| crystal | symmetry | system | theory | remark | result | experiment |
|---|---|---|---|---|---|---|
| Ruddlesden-Popper Ba2SnO4 | I4/mmm | -1% uniaxial strain along [110] | DFT-r2SCAN | - | median optical excitation energy 9.058 eV; energy relative to the unstrained structure 0.990 meV per atom; applied uniaxial stress (σ > 0 for tension) -1.665 GPa | - |
| trigonal Hf₃Y₂N₄ | P-3m1, No. 164 | - | DFT-PBEsol | - | V/N 13.8 Å³ per atom | - |
| La2Pd4CuGa3 | P-4m2 | - | DFT-r2SCAN | - | density of electronic states g(E) within roughly 0.2 eV on either side of the Fermi level 0.632 states/eV per atom | - |
| rhombohedral Ge₄SSeTe₂ | R3m, No. 160 | R3m ordering, 40% unlike pairs | DFT-r2SCAN | - | lattice constant a 4.021 Å; c lattice constant 42.89 Å; density ρ 5.448 g/cc; average distance from each atom to its closest neighbor 2.694 Å | - |
| Kr | Fm-3m | at 2 GPa | M08-SO | - | calculated band gap 10.56 eV | Kr (solid, Fm-3m) at ambient pressure: band gap = 11.7 eV (20 K, optical absorption) |
| orthorhombic Ga₂K₂O₂TeS | Pmm2, No. 25 | - | DFT (LDA) | doubtful: it includes the strain energy of another functional's geometry | ΔE_f -1.22 eV atom⁻¹ | - |
| C5H13Cl3N2Zn | P21 | - | HSE06+D3 | - | calculated band gap 6.64 eV | - |
| monoclinic CoFe₅MnGe | P2/m, No. 10 | P2/m ordering, 32% unlike pairs | DFT-HSE06 | - | density of electronic states g(E) within roughly 0.4 eV on either side of the Fermi level 0.308 states/eV per atom; spin polarization ratio near the Fermi energy -16.10 %; maximum spin magnetic moment on a single atom 3.328 μB | - |
| orthorhombic CoAuCl₃ | Cmc2₁, No. 36 | - | DFT-PBEsol | - | maximum spin magnetic moment on a single atom 2.342 μB | - |
| Fe3Co | P2/m | - | LDA (VWN) | - | magnetization M 2.24 Bohr magnetons per atom | Fe0.75Co0.25 (alloy, Im-3m): saturation moment per atom = 2.45 μB (magnetization) |
| MnNi6Ga | P-6m2 | - | r2SCAN+rVV10 | - | V/N 11.1 Å³ per atom | - |
| La3PbB | Pm-3m | - | DFT-PBEsol | - | density ρ 7.261 g/cc; average distance from each atom to its closest neighbor 2.845 Å; lattice constant a 5.255 Å; ⟨d_NN⟩ (La site, 2-fold coordination) 2.628 Å | - |
| FeSeO | P21/c | -2.4% biaxial strain in the (100) plane | DFT-r2SCAN | - | V/N 11.5 Å³ per atom | - |
| tetragonal AuCuK₂I₆ | I4/mmm, No. 139 | - | DFT-PBEsol | - | calculated E_g^dir 0.445 eV | - |
| CsPbI3 | Cmcm | - | rSCAN | doubtful: it includes the strain energy of another functional's geometry | ΔE relative to Pnma 12.75 meV per atom | - |
| A15 AuTa₃ | - | - | EAM (force field) | - | V/N 18.9 Å³ per atom | volume = 17.78 Å³/atom (diffraction) |
| BaTiRuO6 | P-31m | at 4.5 GPa | PBEsol+DMFT | - | largest paramagnetic-state d-shell local moment at long times 0.379 μB; max. instantaneous d moment 1.714 μB; m*/m_band 1.068 | - |
| C4H7BrINS2 | Cc | -4.5% uniaxial strain along [100] | rVV10 | - | m_h* (harmonic average over directions) 2.150 m_e; energy relative to the unstrained structure 0.441 meV per atom; applied uniaxial stress (σ > 0 for tension) -0.206 GPa | - |
| Hf11Ru | Immm | -1.2% biaxial strain in the (010) plane | DFT-PBEsol | - | density of electronic states g(E) within roughly 0.4 eV on either side of the Fermi level 1.046 states/eV per atom; energy relative to the unstrained structure 1.819 meV per atom; mean in-plane stress (negative in compression) -1.168 GPa | - |
| monoclinic Ge₂ZnO₃ | P2₁/m, No. 11 | - | DFT (LDA) | - | conduction-band effective mass 1.69 m_e | - |
| 3R-tantalum diselenide | R3m, No. 160 | pressure: 4 GPa | SCAN | - | density of electronic states g(E) within roughly 0.2 eV on either side of the Fermi level 0.746 states/eV per atom; ⟨v_F⟩ 2.966 10⁵ m/s | - |
| monoclinic C₆H₉N₃Te₂ | P2₁, No. 4 | - | rVV10 | - | conduction-band effective mass 0.80 m_e | - |
| cubic KNbO₃ (potassium niobate) | Pm-3m, No. 221 | +3% uniaxial strain parallel to [001] | DFT-r2SCAN | - | median optical excitation energy 5.327 eV; energy relative to the unstrained structure 12.46 meV per atom; applied uniaxial stress (σ > 0 for tension) 10.30 GPa | - |
| orthorhombic ZrNAt | Pmmn, No. 59 | - | HSE06+D3(BJ) | - | calculated band gap 1.57 eV | - |